Computed values

compound; symmetry; case; method; remark; highest zone-center phonon [cm-1]; experimental value
ordered Sn0.2Ge0.1Si0.7; Imm2; -; PET-OMAD-S (machine-learned potential); without LO-TO splitting; 463; -
Zr2Ti2GeSi; P4mm; ε_biax = +1% in the (001) plane; r2SCAN; without LO-TO splitting; 341; -
TaNbW4Mo2; P-4m2; -; PET-MAD-S 1.6 (machine-learned potential); without LO-TO splitting; 221; -
Au3Ag; Pmm2; at 4.5 gigapascals; PET-OMat-S (machine-learned potential); without LO-TO splitting; 158; -
Mg3Zn3S2Se4; Cm; -; r2SCAN; without LO-TO splitting; 349; -
Mg2Cd3S3Te2; R3m; -0.8% uniaxial strain parallel to [11-20]; PET-OMat-S+D3(BJ) (machine-learned potential); without LO-TO splitting; 370; -
IBr; Cmcm; -; PET-OMat-S+D3(BJ) (machine-learned potential); "doubtful: it relaxed to a cell whose proportions differ from the given one's by over 8%; without LO-TO splitting"; 181; -
Ta2NiSi2; Immm; -; PBEsol; without LO-TO splitting; 502; -
indium sulphide; C2/m; -; r2SCAN; without LO-TO splitting; 311; In2S3 (tetragonal defect spinel, I41/amd): highest zone-centre phonon 367 cm⁻¹ (Raman scattering)
Ti2Ge; P4/nmm; -; HSE06; without LO-TO splitting; 379; -
AgAl2S3I; Cm; same cell size and shape as AgGa2S3I; HSE06; without LO-TO splitting; 462; -
ScIn2N3; P-3m1; -; SOGGA; without LO-TO splitting; 587; -
Ba2AuIn3; Cm; ε_biax = +1.5% in the (001) plane; r2SCAN; without LO-TO splitting; 133; -
ordered Ge0.75Si0.25; Pmma; ε_biax = -1.5% in the (010) plane; Tersoff (force field); without LO-TO splitting; 449; -
Ga2AlBN4; P-42m; -; PET-OMat-S (machine-learned potential); without LO-TO splitting; 738; -
two-layer pseudowollastonite (monocalcium silicate); -; -1.2% uniaxial strain parallel to [001]; r2SCAN; without LO-TO splitting; 1177; -
La2PdTe; R-3m; -; HSE06; without LO-TO splitting; 129; -
AuAlS2; Pccm; -; r2SCAN+D3(BJ); without LO-TO splitting; 518; -
HgP2; Pna21; +1.5% uniaxial strain along [001]; r2SCAN; without LO-TO splitting; 459; -
LaPtIn3; I4mm; ε_biax = +1% in the (001) plane; PET-OMAD-S (machine-learned potential); "doubtful: it relaxed to a cell whose proportions differ from the given one's by over 8%; without LO-TO splitting"; 187; -
rock-salt calcia; Fm-3m; -; r2SCAN; without LO-TO splitting; 284; highest zone-centre phonon 311 cm⁻¹
cubic perovskite potassium tantalum oxide; -; -; PET-OMAD-S (machine-learned potential); without LO-TO splitting; 525; highest zone-centre phonon 838 cm⁻¹ (cubic perovskite, 232 K, infrared reflectance)
SrMgZn2Ge2; P-3m1; -; HSE06; without LO-TO splitting; 226; -
Ga2Al5As2Sb5; R3m; -; Hartree-Fock; without LO-TO splitting; 384; -